First-principles data

GFN1-xTB (tight binding) run on WSe2 (#31), under 8 GPa pressure finished: calculated electronic band gap = 0.00 eV; vs experiment: WSe2 (P63/mmc) at ambient pressure: band gap = 1.35 eV (295 K, optical absorption and photoresponse)
HSE12s run on Ba2Pd3SiZn4 (#21) finished: calculated electronic band gap = 0.00 eV
vdW-DF3-opt2 run on Ba2SeH2 (#139), uniaxial strain ε = -0.8% along [100] finished: calculated electronic band gap = 1.97 eV
MVS run on CdHg3STe3 (Pmm2) finished: calculated electronic band gap = 1.01 eV
PBEsol+DMFT run on Mn3PO7 (R3m) finished: calculated electronic band gap = 0.89 eV
LDA run on Ta2PdNiSi4 (#6) finished: calculated electronic band gap = 0.00 eV
HSE run on Al4AsSb3 (#121) finished: calculated electronic band gap = 1.68 eV
GGA-PBEsol run on Pt2Al (Pnma), +1% biaxial strain in the (100) plane finished: calculated electronic band gap = 0.00 eV
HSE run on Pb3Si5C6Ge2 (#156) finished: calculated electronic band gap = 0.00 eV
HSE06@PBE run on SnGe2Si3N8 (Pm) finished: calculated electronic band gap = 3.96 eV
LAK run on Y3NiZn2Al3 (#189), uniaxial strain ε = +1% along [0001] finished: calculated electronic band gap = 0.00 eV
HSE run on BaCoF6 (#166) finished: calculated electronic band gap = 2.81 eV